## tetragonal niobium monophosphide [I41md], external pressure of 2 GPa
GGA-PBEsol results
calculated band gap: 0.00 eV
lab value: NbP (I41md) at ambient pressure: band gap 0 eV (a metal, no gap)